Computed values

We ran GLLB-SC on KTaO2S in P4/mmm (at 15 GPa) and found that its calculated energy gap is 1.92 eV. When NbP in I41md, No. 109 (uniaxial ε_[001] = +3%, ε_⊥ = 0) is calculated with HSE06, the calculated energy gap is 0.00 eV. Measurements on unstrained NbP (I41md) find a band gap of 0 eV (a metal, no gap). We ran LDA on Cd6S2Se3Te in P3m1, No. 156 and found that its calculated energy gap is 0.00 eV. When CoB in Cmcm, No. 63 (uniaxial ε_[100] = +2.4%, ε_⊥ = 0) is calculated with PBEsol, the calculated energy gap is 0.00 eV. Measurements on unstrained CoB (Pnma) find a band gap of 0 eV (a metal, no gap). We ran r2SCAN on Ru2Si in Pnma, No. 62 (under biaxial strain of +2% in the (100) plane, other dimensions fixed) and found that its calculated energy gap is 0.00 eV. We ran HSE06@PBE on CO2 in P6322, No. 182 and found that its calculated energy gap is 7.77 eV. When ordered CdSe0.5Te0.5 in P3m1, No. 156 (under 8 GPa) is calculated with PBE+D3(BJ), the calculated energy gap is 0.41 eV. We ran HSE06@PBE on Y3Si6N11 in P4bm, No. 100 (under uniaxial strain of +2% in the [001] direction) and found that its calculated energy gap is 4.38 eV. When Ge5Si in P3m1, No. 156 is calculated with PBE0, the calculated energy gap is 1.65 eV. When W2Mo2Se7Te in Pm, No. 6 (biaxially strained by -0.75% in the (100) plane) is calculated with LDA, the calculated energy gap is 0.92 eV. When tetragonal PdO in P42/mmc is calculated with PBE0, the calculated energy gap is 1.67 eV. Experiment gives it a band gap of 1.0 eV. When AgAu4Sb in P-6m2 is calculated with WC, the calculated energy gap is 0.00 eV. When CdI2-type HfS2 (biaxially strained by -1.5% in the (0001) plane) is calculated with HSE06, the calculated energy gap is 1.69 eV. Experiment gives unstrained HfS2 (P-3m1) a band gap of 1.96 eV. We ran vdW-DF-cx on TiSnS4 in P-3m1 (at 1 GPa) (remark: doubtful: the gap is so narrow that the bands may be crossed or inverted) and found that its calculated energy gap is 0.10 eV. We ran WC on Zn5Ga in P-6m2, No. 187 (under uniaxial strain of -3% in the [1-100] direction) and found that its calculated energy gap is 0.00 eV. When LaScO3 in P-3m1, No. 164 is calculated with GW (G0W0@PBE), the calculated energy gap is 4.90 eV. Measurements on LaScO3 (Pnma) find a band gap of 6.0 eV (onset of optical conductivity).